How well do first-principles methods describe VO2(R)?

Lattice constant c
- calculated, GGA-PBE: 2.843 Å
- calculated, DFT-LDA: 2.722 Å
- calculated, GGA-PBEsol: 2.806 Å
- calculated, r²SCAN: 2.831 Å
- experiment: 2.869 Å (VO2 (R), rutile, polycrystal)
- experiment: 2.87 Å (rutile type)

Lattice constant a
- calculated, GGA-PBEsol: 4.539 Å
- calculated, r²SCAN: 4.54 Å
- calculated, DFT-LDA: 4.534 Å
- calculated, GGA-PBE: 4.588 Å
- experiment: 4.549 Å (tetragonal)
- experiment: 4.554 Å (VO2 (R), rutile)
- experiment: 4.53 Å (rutile, tetragonal high-temperature phase)

Electronic dielectric constant
- calculated, HSE: 7.78
- calculated, r²SCAN+U shifted to the HSE06 gap: 7.32
- experiment: 9 (rutile, along c, 353 K, metallic phase, free-carrier contribution excluded, infrared lattice modes)

Volume
- calculated, SCAN: 9.67 Å³/atom
- calculated, HSE: 9.721 Å³/atom
- calculated, PBE+U: 10.23 Å³/atom
- calculated, SevenNet-l3i5 (machine-learned potential): 10.31 Å³/atom
- calculated, PET-OMat-S (machine-learned potential): 10.3 Å³/atom
- calculated, vdW-DF-cx: 9.701 Å³/atom
- calculated, SevenNet-0 (machine-learned potential): 10.38 Å³/atom
- calculated, GGA-PBE: 9.972 Å³/atom
- calculated, MACE-MPA-0 (machine-learned potential): 10.34 Å³/atom
- calculated, mBEEF: 9.843 Å³/atom
- calculated, DFT-LDA: 9.329 Å³/atom
- calculated, r²SCAN: 9.724 Å³/atom
- calculated, BEEF-vdW: 10.08 Å³/atom
- calculated, GGA-PBEsol: 9.628 Å³/atom
- experiment: 9.77 Å³/atom (diffraction)

Formation energy
- calculated, SCAN: -2.658 eV/atom
- calculated, TPSS: -2.321 eV/atom
- calculated, RPBE: -2.391 eV/atom
- calculated, RPA@r²SCAN: -2.439 eV/atom
- calculated, r²SCAN+U: -2.455 eV/atom
- calculated, HSE: -2.569 eV/atom
- calculated, BEEF-vdW: -2.376 eV/atom
- calculated, r²SCAN+U+rVV10: -2.463 eV/atom
- calculated, DFT-LDA: -2.767 eV/atom
- calculated, r²SCAN: -2.624 eV/atom
- calculated, GGA-PBE: -2.344 eV/atom
- calculated, r²SCAN+rVV10: -2.681 eV/atom
- calculated, GGA-PBEsol: -2.436 eV/atom
- experiment: -713 kJ/mol, or -2.46 eV/atom (formation enthalpy, tetragonal)

Density
- calculated, r²SCAN+U: 4.67 g/cm³
- calculated, r²SCAN+U+rVV10: 4.7 g/cm³
- calculated, GGA-PBE: 4.603 g/cm³
- calculated, SCAN: 4.71 g/cm³
- calculated, r²SCAN+rVV10: 4.75 g/cm³
- calculated, r²SCAN: 4.72 g/cm³
- calculated, HSE: 4.75 g/cm³
- calculated, DFT-LDA: 4.921 g/cm³
- calculated, GGA-PBEsol: 4.763 g/cm³
- experiment: 4.65 g/cm³ (C4 (rutile type))
- experiment: 4.67 g/cm³ (rutile)

Curie-Weiss temperature
- calculated, r²SCAN+U+rVV10 fit to orders: 96 K
- calculated, r²SCAN+U: 97 K
- experiment: -720 K (rutile, magnetic susceptibility)
- experiment: -629 K (fit above the metal-insulator transition)